crystal	space group	system	measured	method	remark	result
Ba-Pd-Cd-Ga compound BaPdCdGa	R3m	uniaxial strain ε = -1% along [0001]	-	PET-OMAD-S (machine-learned potential)	-	mean atomic volume 26 Å³ per atom
Be-Pt compound Be₅Pt	F4̄3m	-3.6% (001) biaxial strain	-	DFT (r2SCAN)	doubtful: the gap is so narrow that the bands may be crossed or inverted	theoretical smallest valence-to-conduction band gap at the same k-point 0.720 eV
Pt2Mo-type VNi2	Immm	+1% uniaxial strain along [001]	-	LDA (VWN)	-	DOS near E_F (about ±0.2 eV) 0.866 states/eV per atom; mean Fermi speed 3.436 10⁵ m/s
germanium tetrafluoride	I4̄3m	at 2 gigapascals	GeF4 (I-43m) at ambient pressure: volume 16.50 Å³/atom (diffraction)	MACE-MPA-0+D3(BJ) (machine-learned potential)	-	mean atomic volume 15 Å³ per atom
Zr₃Ti₃Ge₂As	P6̄2m	+1% (0001) biaxial strain	-	DFT (r2SCAN)	-	softest optical mode frequency at q = 0 (negative if unstable) 136.1 1/cm
ordered Rb₀.₈K₀.₂H	R3̄m	-	-	PET-OMat-S (machine-learned potential)	-	formation energy -0.2 eV atom⁻¹
indium aluminum antimonide (In₅AlSb₆)	R3	-	-	DFT (r2SCAN)	-	theoretical smallest valence-to-conduction band gap at the same k-point 0.351 eV
Ag-Cu-Al compound Ag₂Cu₃Al₂	C2/m	uniaxial strain ε = -1% along [001]	-	vdW-DF	-	theoretical E_gap 0.0 eV
Ti₂GeN	P6₃/mmc	-	-	SevenNet-l3i5 (machine-learned potential)	-	softest optical mode frequency at q = 0 (negative if unstable) 75.63 1/cm
Sc-Hf-Ag compound Sc₂HfAg	P4/mmm	-	-	PET-OMat-S (machine-learned potential)	-	compression modulus 72 GPa
lead zinc copper oxide (Pb₄ZnCuO₆)	C2/m	-	-	DFT (r2SCAN)	-	formation energy -1.0 eV atom⁻¹
CuHg2InTe4	Cm	+3.6% biaxial strain in the (010) plane, other dimensions held	-	MACE-MPA-0 (machine-learned potential)	-	elastic strain energy 21.36 meV/atom; average in-plane stress (tensile positive) 2.585 GPa
magnesium gallium carbide (Mg₃GaC)	Pm3̄m	-	-	vdW-DF2	-	softest optical mode frequency at q = 0 (negative if unstable) 120.9 1/cm
BaIr	R-3m	at 6 GPa	-	DFT (PBEsol)	-	mean atomic volume 26 Å³ per atom
Sr2LaTaO6	C2/m	-	Sr(La0.5Ta0.5)O3 (alloy, P21/c): static permittivity 27.1 (ceramic, at 8.4 GHz)	r2SCAN+D3(BJ)	-	ε_s 48
ordered Ge₀.₇₅Sn₀.₂₅C	P6̄m2	-	-	r2SCAN+rVV10	-	mean atomic volume 17 Å³ per atom